Benchmark for 12R-Cs2NaCrF6

Volume
- experiment: 16.88 Å³/atom (diffraction)
- experiment: 17.06 Å³/atom (diffraction)
- calculated, r2SCAN+rVV10: 16.5 Å³/atom
- calculated, PBE+U: 18.08 Å³/atom
- calculated, r2SCAN: 16.93 Å³/atom
- calculated, PBE: 17.96 Å³/atom
- calculated, r2SCAN+U: 16.96 Å³/atom

Lattice constant c
- experiment: 30.24 Å (12L elpasolite, Cs2NaCrF6 type)
- experiment: 30.33 Å (Cs2NaCrF6 type)
- experiment: 30 Å (diffraction)
- calculated, PBE+U: 30.98 Å

Lattice constant a
- experiment: 6.231 Å (12L elpasolite, Cs2NaCrF6 type)
- calculated, PBE+U: 6.359 Å